| Crystal | Space group | System | Method | Remark | Result | experimental value |
|---|---|---|---|---|---|---|
| Sr2MgWO6 (strontium magnesium tungstate) | I4/m, No. 87 | uniaxial ε_[001] = +1%, ε⊥ = 0 | DFT-PBE | doubtful | hole mass (harmonic mean over directions) 1.967 m_e | - |
| HfZrSi2O8 | C222 | +1% uniaxial strain along [100] | HSE06@PBE | - | calculated band gap 5.48 eV | - |
| MnP-type nickel monosilicide | - | biaxially strained by -1.6% in the (001) plane | PET-OMat-S (machine-learned potential) | doubtful: it relaxed to a cell whose proportions differ from the given one's by over 8% | volume 11.9 Å³/atom | unstrained NiSi (Pnma): volume = 12.15 Å³/atom (diffraction) |
| K3Mo2O7I | P63/mmc | - | DFT-PBEsol | - | elastic Debye temperature 190.0 K | - |